With DFT (PBEsol), we obtain for the Pd4Au3Sn2(010) surface (C2/m, no. 12) (4.1 Å film) a surface energy per unit area of 1.3 J/m².
With r2SCAN+SOC, we obtain for Mg substituting for In in SrScPt2In (I-4m2) (1 in 5) a substitution energy of 0.2 eV.
With r2SCAN meta-GGA, we obtain for the Zr5AgIn4(101) surface (P4/mmm, no. 123) (9.2 Å film) a mean nearest-neighbour distance of 2.995 angstrom, a separation of the film's two opposite outermost atomic planes of 8.350 angstrom and a minimum distance between any two atoms of 2.839 angstrom.
Calculations on Hf2ZrTiSe8 (C2/m, no. 12) with HSE06+D3 yield a cell parameter a of 12.55 angstrom, a length of lattice vector b of 7.400 angstrom, a c lattice constant of 8.968 angstrom, a ρ of 6.297 g cm⁻³, a mean nearest-neighbour distance of 2.606 angstrom and a β (conventional cell) of 134.4 deg.
With r2SCAN meta-GGA, we obtain for SrHgSn (P63mc, no. 186) a calculated E_g of 0.0 eV.
Calculations on a neutral Si vacancy in Ba2SiS4 (P21/m) (28-atom cell) with r2SCAN meta-GGA yield a mean outward relaxation of the nearest neighbours around the defect of -0.312 angstrom and a maximum change in position of a host atom of 1.515 angstrom.
With DFT (PBEsol), we obtain for the (100) surface of InGaBSb3 (Imm2) (8.3 Å film) a calculated E_g of 0.0 eV.
In experiments on CdAl2O4 (Fd-3m), the formation enthalpy is -1917 kJ/mol (298 K, Kubaschewski's thermochemical tables). With PBEsol+D3, we obtain for spinel CdAl2O4 (Fd-3m) (remark: doubtful: it includes the strain energy of another functional's geometry) an enthalpy of formation of -2.6 eV/atom.
With r2SCAN meta-GGA, we obtain for LaYFe2CGe2 (Cm, no. 8) an electronic density of states near the Fermi level (within about 0.4 eV) of 0.519 states/eV per atom.
Calculations on the KClF6(11-20) surface (R-3, no. 148) (11.2 Å film) with DFT (PBEsol) yield an electron affinity (EA) of 5.1 eV.
With r2SCAN meta-GGA, we obtain for Mg3Y2CuAu (Amm2) an average volume per atom of 23 Å3/atom.
With r2SCAN meta-GGA, we obtain for the Ba2Pt2Al(10-10) surface (R-3m, no. 166) (7.5 Å film) a calculated E_g of 0.0 eV.
Calculations on the point defect Y_{Sc} in Sc2MoGa5 (I4mm, no. 107) (1 in 8) with r2SCAN meta-GGA yield an electronic density of states near the Fermi level (within about 0.4 eV) of 0.395 states/eV per atom.
With DFT (PBEsol), we obtain for the point defect Na_{Sr} (site 2 of 2) in alpha-strontium metasilicate (C2/c, no. 15) (1 in 6) a substitution energy of 5.5 eV.
With LAK, we obtain for MgCdHf2Bi2 (Cmcm, no. 63) an electronic density of states near the Fermi level (within about 0.4 eV) of 0.428 states/eV per atom.
With TM, we obtain for Zr substituting for Ca (next to 12 Au and 2 Ca) in Ca2Au3Bi (P6/mmm) (1 in 12) (remark: doubtful: it includes the strain energy of another functional's geometry) a substitution energy of 0.4 eV.